Computed values

| Formula | Space group | Case | Theory | Remark | V/N [A^3/atom] | measured |
|---|---|---|---|---|---|---|
| SrRuO3 | I4/mcm | -1.2% uniaxial strain along [110] | DFT (LDA) | - | 11.5 | unstrained SrRuO3 (Pnma): volume = 12.08 Å³/atom (diffraction) |
| Y4Sb2S3 | P-43m, No. 215 | - | DFT (PBE) | - | 33.9 | - |
| SrPdZnGe2 | I-4m2 | -1.5% uniaxial strain along [100] | DFT (PBEsol) | - | 19.3 | - |
| Ni4GeSi3 | Pm, No. 6 | - | RPBE | - | 12.9 | - |
| InAl2P3 | P3m1 | +2% uniaxial strain along [1-100] | AM05 | - | 22.4 | - |
| Cd2STe | R-3m, No. 166 | - | PET-OMAD-S (machine-learned potential) | - | 23.2 | - |
| ZrOs2 | P63/mmc | - | PET-MAD-S 1.6 (machine-learned potential) | - | 16.8 | volume = 16.57 Å³/atom (diffraction) |
| Sc2InN3 | P-3m1 | +1% uniaxial strain along [0001] | CHGNet 0.3.0+D3(BJ) (machine-learned potential) | - | 11.6 | - |
| ZrS2 | P21/c, No. 14 | -2.4% biaxial strain in the (001) plane | DFT (PBEsol) | - | 19.4 | - |
| HfZr2Nb2N5 | I4mm, No. 107 | at 20 GPa | PET-OMAD-S (machine-learned potential) | - | 10.5 | - |
| InSn | P63/mmc | - | PET-MAD-S 1.6 (machine-learned potential) | - | 28.9 | - |
| In2GaAlN4 | P3m1, No. 156 | -1.2% uniaxial strain along [0001] | GFN1-xTB (tight binding) | - | 14.8 | - |
| InGaAs2 | R3m, No. 160 | -3% biaxial strain in the (0001) plane | DFT (PBE) | - | 25.5 | - |
| MnCoPt3Ni3 | P-4m2, No. 115 | -1.5% biaxial strain in the (001) plane | PET-OMat-S (machine-learned potential) | - | 12.8 | - |
| RbCs4Cl3Br2 | P4/mmm, No. 123 | - | PET-MAD-S 1.6+D3(BJ) (machine-learned potential) | - | 35.4 | - |
| W2Mo3 | R-3m, No. 166 | at 10 GPa | PET-OMAD-S (machine-learned potential) | - | 15.4 | - |
| YVO3 | P63/mmc, No. 194 | - | SevenNet-0 (machine-learned potential) | - | 13.2 | YVO3 (Pnma): volume = 11.14 Å³/atom (diffraction) |
| GePb4C | P3m1 | - | PET-OMAD-S (machine-learned potential) | - | 26.6 | - |
| GaP | R-3m, No. 166 | +1.5% biaxial strain in the (0001) plane | GFN1-xTB (tight binding) | - | 24.1 | unstrained GaP (F-43m): volume = 20.24 Å³/atom (diffraction) |
| SiC7 | P-43m, No. 215 | +2.4% biaxial strain in the (001) plane | DFT (PBE) | - | 7.2 | - |
| CuAlTe2 | P3m1, No. 156 | -1% biaxial strain in the (0001) plane | LAK | - | 28.6 | - |
| YSc2InN4 | I-4m2, No. 119 | -0.75% biaxial strain in the (001) plane | DFT (r2SCAN) | - | 12.4 | - |
| KLaHf2O6 | Amm2, No. 38 | started as Cm | MACE-MPA-0 (machine-learned potential) | - | 14.1 | - |
| WMo3S8 | P-6m2, No. 187 | -0.5% biaxial strain in the (0001) plane | GFN1-xTB (tight binding) | doubtful: it relaxed to a cell whose proportions differ from the given one's by over 8% | 17.4 | - |